DFT results

* AlGeTe3 [P-31m]: DD-r2SCANH with spin-orbit coupling calculated band gap 1.55 eV
* rhombohedral AlGeP [R3m, no. 160]: r²SCAN calculated band gap 0.85 eV
* cubic Ge3P4 [P-43m, no. 215]: r²SCAN calculated band gap 0.40 eV
* GdGaO3 [Pnma]: HSE06 calculated band gap 5.67 eV
* Sc2TiO5 [Cmc21]: HSE06 calculated band gap 5.05 eV
* hexagonal MgRh6As4 [P-6m2, no. 187]: r²SCAN calculated band gap 0.00 eV
* Y2O3 [R-3c]: HSE06 calculated band gap 6.05 eV; vs experimental value: Y2O3 (Ia-3): band gap = 5.6 eV (approximate)
* hexagonal gallium(III) sulfide: DD-RSH-CAM with spin-orbit coupling calculated band gap 3.51 eV; vs experimental value: Ga2S3 (monoclinic, Cc): band gap = 3.05 eV (single crystal, 300 K, thermoreflectance)
* orthorhombic K3InP2 [Ibam, no. 72]: HSE06 calculated band gap 1.51 eV
* orthorhombic Er3TlS [Pnma, no. 62]: r²SCAN (remark: 4f levels left out) calculated band gap 0.00 eV
* Zn3BeTe4 [P-43m]: DD-r2SCANH with spin-orbit coupling calculated band gap 2.74 eV
* tetragonal germanium disulfide [I-42d, no. 122]: G0W0 with spin-orbit coupling calculated band gap 4.31 eV; vs experimental value: GeS2 (amorphous): optical gap = 3.15 eV